Task: estimate the HSE06 hybrid DFT result for PSiTa<sub>2</sub> [P4mm, no. 99].
Answer: atomic volume 15.4 A^3/atom

Task: estimate the DFT (PBEsol) result for Al<sub>2</sub>BiO<sub>8</sub>Sb [Immm, no. 71].
Answer: E<sub>form</sub> -1.93 eV/atom

Q: What does PET-OMat-S (machine-learned potential) give for NiO<sub>6</sub>P<sub>2</sub> [C2/m, no. 12] (on the lattice of NiV2O6) (remark: doubtful: it relaxed to a cell whose proportions differ from the given one's by over 8%; without LO-TO splitting)?
A: The highest optical phonon frequency at Γ is 1096 cm⁻¹.

Task: estimate the HSE06 hybrid DFT result for CSiTi<sub>2</sub> MAX phase (+1.5% biaxial strain in the (0001) plane, other dimensions held).
Answer: N(E) within ~0.2 eV of E<sub>F</sub> 0.289 states/eV per atom, strain-induced change in total energy 7.591 meV atom⁻¹ and avg. in-plane stress (+ = tension) 6.096 GPa

Task: estimate the HSE06 hybrid DFT result for AuCoNa<sub>2</sub>O<sub>4</sub> [Pm, no. 6].
Answer: net magnetic moment μ 0.00 μ_B/atom

Q: What does r2SCAN meta-GGA give for AgAlO2 [Pna21] (-2.4% biaxial strain in the (001) plane)?
A: The static dielectric constant is 8.6.

Task: estimate the r2SCAN+rVV10 result for PtS<sub>2</sub>Se<sub>2</sub>Sn [P-3m1, no. 164].
Answer: lattice constant a 3.687 Å, lattice parameter c 11.51 Å, volumetric mass density 6.567 g/cc, avg. NN distance r<sub>NN</sub> 2.543 Å and average distance from Sn to its 6 nearest neighbors 2.581 Å

Task: estimate the r2SCAN+D3(BJ) result for 2H-TaSe2 [P63/mmc] (-0.8% uniaxial strain along [1-100]).
Answer: atomic volume 22.2 A^3/atom
Experiment gives unstrained TaSe2 (P63/mmc) a volume of 21.58 Å³/atom (diffraction).

Task: estimate the r2SCAN meta-GGA result for AsO<sub>4</sub>P [Cmcm, no. 63].
Answer: direction-averaged optical dielectric constant 3.369 and mean long-wavelength refractive index 1.836

Q: What does DFT (PBEsol) give for PdSe<sub>2</sub>Sn [R-3m, no. 166]?
A: The θ<sub>D</sub> from the mean sound velocity is 241.1 K.

Q: What does DFT (PBEsol) give for wurtzite BeO [P6<sub>3</sub>mc, no. 186] (-1.5% biaxial strain in the (11-20) plane)?
A: The atomic volume is 6.7 A^3/atom.
As measured, unstrained BeO (P63mc) has a volume of 6.90 Å³/atom (diffraction).

Task: estimate the AM05 result for CdCu<sub>2</sub>S<sub>2</sub>SnTe<sub>2</sub> [Fmm2, no. 42] (at 2 GPa).
Answer: N(E) within ~0.2 eV of E<sub>F</sub> 0.063 states/eV per atom

Q: What does DFT (PBEsol) give for MgSiSe3 [R-3] (remark: doubtful)?
A: The static dielectric constant is 17.7.

Q: What does DFT (PBEsol) give for AuGa<sub>6</sub>La [P4/mmm, no. 123] (-1% biaxial strain in the (100) plane)?
A: The lowest zone-center optical phonon frequency (negative if imaginary) is 43.87 cm⁻¹.

Q: What does PET-OMat-S+D3(BJ) (machine-learned potential) give for BrCsF<sub>6</sub> [R-3m, no. 166] (+2.25% biaxial strain in the (11-20) plane, other dimensions held) (remark: without LO-TO splitting)?
A: The highest optical phonon frequency at Γ is 533 cm⁻¹.
As measured, unstrained BrCsF6 (R-3) has a highest zone-centre phonon of 562 cm⁻¹ (powder, Raman).

Task: estimate the PET-OMat-S (machine-learned potential) result for YMoN3 [Ama2].
Answer: shear modulus (VRH average) 55.58 GPa, E<sub>VRH</sub> 146.2 GPa, ν (Hill average) 0.315, longitudinal sound velocity v<sub>l</sub> (polycrystalline) 6.353 km/s, transverse acoustic velocity v<sub>T</sub> in polycrystalline form 3.302 km/s and θ<sub>D</sub> from the mean sound velocity 448.3 K